{"compound": "C10H4F2O2S", "space_group": "Pnma", "method": "PBEsol+D3(BJ)", "remark": "doubtful: it includes the strain energy of another functional's geometry", "formation energy [eV/atom]": -0.27}
{"compound": "Cd7Se3Te4", "space_group": "R3m", "method": "r2SCAN meta-GGA", "CBM effective mass [m0]": 0.09}
{"compound": "tetragonal CrB", "space_group": "I4_1/amd", "method": "LAK", "DOS near EF (about ±0.2 eV) [states/eV per atom]": 0.487}
{"compound": "perovskite-type Mn4C", "space_group": "Pm-3m", "system": "+3.6% uniaxial strain along [001]", "method": "MN15-L", "remark": "doubtful: the run may have ended in a false, metastable or unconverged electronic or spin state", "magnetic moment per atom [Bohr magnetons per atom]": 2.45}
{"compound": "CoPt2Fe", "space_group": "Pmmm", "method": "rVV10", "remark": "without LO-TO splitting", "highest optical phonon frequency at Γ [cm^-1]": 222}
{"compound": "Pt2NiCo", "space_group": "Pmm2", "method": "BEEF-vdW", "remark": "doubtful: it includes the strain energy of another functional's geometry", "formation energy [eV/atom]": -0.06}
{"compound": "rhombohedral GeTe", "system": "[1-100], [11-20] shear strain component = +3%", "method": "HSE12", "theoretical minimum direct band gap [eV]": 1.114}
{"compound": "Pt3CoY2Si4", "space_group": "P-4m2", "method": "r2SCAN meta-GGA", "formation energy [eV/atom]": -1.08}
{"compound": "Sn3Cu7Co2", "space_group": "Imm2", "method": "DFT (PBEsol)", "DOS near EF (about ±0.4 eV) [states/eV per atom]": 0.572, "near-EF spin polarization [%]": -10.69, "maximum site-projected spin moment [μ_B]": 0.280}
{"compound": "C6H6O7", "space_group": "P2_12_12_1", "system": "at 0.5 gigapascals", "method": "HSE06+D3(BJ)", "remark": "doubtful", "CBM effective mass [m0]": 4.84}
{"compound": "Ni2CoGe", "space_group": "P4/mmm", "method": "DFT (PBEsol)", "formation energy [eV/atom]": -0.25}
{"compound": "MgCaRb2Sb2", "space_group": "P-4m2", "system": "-0.5% strain applied along the [001] axis", "method": "HSE06 hybrid DFT", "remark": "doubtful", "direction-averaged hole mass mh (harmonic mean) [m0]": 0.800}
{"compound": "ZrSc4N5", "space_group": "I4/m", "system": "ε_biax = +1% in the (100) plane, all other strains zero", "method": "r2SCAN meta-GGA", "mean nearest-neighbour distance [Å]": 2.252, "shortest N nearest-neighbour distance [Å]": 2.247, "maximum first-shell bond length around nitrogen [Å]": 2.289}
{"compound": "MoHfN2", "space_group": "P-6m2", "system": "(10-10) plane strained biaxially by -0.75%", "method": "DFT-LDA", "DOS near EF (about ±0.2 eV) [states/eV per atom]": 0.370}
{"compound": "Pd4CeCa3", "space_group": "P4/mmm", "method": "r2SCAN meta-GGA", "magnetic moment per atom [Bohr magnetons per atom]": 0.12}
{"compound": "CoCuRbTe2", "space_group": "I-4m2", "method": "TPSS", "remark": "doubtful: it includes the strain energy of another functional's geometry", "formation energy [eV/atom]": -0.26}
{"compound": "CuRuNb", "space_group": "I4mm", "method": "HSE06 hybrid DFT", "theoretical Eg [eV]": 0.00}
{"compound": "Cu2RbCsF6", "space_group": "I422", "system": "at 2 gigapascals", "method": "r²SCAN+SOC", "theoretical Eg [eV]": 0.00}
{"compound": "Co3P2O8", "space_group": "Cmce", "method": "r2SCAN meta-GGA", "density [g/cc]": 4.790, "mean nearest-neighbour distance [Å]": 1.656, "lattice parameter a [Å]": 5.789, "unit-cell parameter b [Å]": 11.02, "lattice parameter c [Å]": 7.972, "Co-site bond length averaged over the 6 nearest neighbours [Å]": 2.088, "experiment": "Co3P2O8 (monoclinic, P21/c): density = 3.8 g/cm³"}
{"compound": "In8Rh4Ir2SrBa", "space_group": "P2/m", "method": "r2SCAN meta-GGA", "theoretical Eg [eV]": 0.00}
{"compound": "Hg3MgS4", "space_group": "R3m", "method": "DFT (PBEsol)", "V/N [Å³ per atom]": 24.7}
{"compound": "C6H14O5", "space_group": "C2", "system": "at 3 gigapascals", "method": "HISS", "theoretical Eg [eV]": 8.51}
{"compound": "In2AuAg3Ba3", "space_group": "Cm", "method": "r2SCAN meta-GGA", "shortest Ag nearest-neighbour distance [Å]": 2.825, "maximum first-shell bond length around silver [Å]": 3.626}
{"compound": "Pd8Al", "space_group": "I4/mmm", "method": "r2SCAN meta-GGA", "remark": "doubtful", "DOS near EF (about ±0.2 eV) [states/eV per atom]": 0.998}
{"compound": "In3Ta5", "space_group": "Cmmm", "system": "with the lattice vectors of Zr5In3", "method": "r2SCAN meta-GGA", "mean nearest-neighbour distance [Å]": 3.091, "Ta-site bond length averaged over the 12 nearest neighbours [Å]": 3.151}
{"compound": "Sn2CdPb2S5", "space_group": "R-3m", "method": "r2SCAN meta-GGA", "remark": "doubtful", "CBM effective mass [m0]": 0.30}
{"compound": "Ca2RuCuO6", "space_group": "R3", "method": "MACE-MPA-0 (machine-learned potential)", "GH [GPa]": 24.30, "Hill-averaged Young's modulus [GPa]": 67.58, "C11 [GPa]": 189.9, "C12 [GPa]": 118.2, "C13 [GPa]": 64.10, "C33 [GPa]": 113.0}
{"compound": "CS14", "space_group": "R-3m", "system": "at 3 gigapascals", "method": "rVV10", "remark": "doubtful", "CBM effective mass [m0]": 0.46}
{"compound": "C6Al2Cl10N2S4", "space_group": "P-1", "system": "uniaxially strained by +2% along [001], zero transverse strain", "method": "rVV10", "theoretical minimum direct band gap [eV]": 0.770}
{"compound": "PtTe", "space_group": "R-3m", "method": "TASK", "theoretical Eg [eV]": 0.00, "experiment": "band gap = 0 eV (a metal, no gap)"}
{"compound": "ZnHgMg3S5", "space_group": "R3m", "method": "r2SCAN meta-GGA", "CBM effective mass [m0]": 0.23}
{"compound": "La2AuAgSi2", "space_group": "P-6m2", "method": "vdW-DF-cx", "DOS near EF (about ±0.2 eV) [states/eV per atom]": 0.556}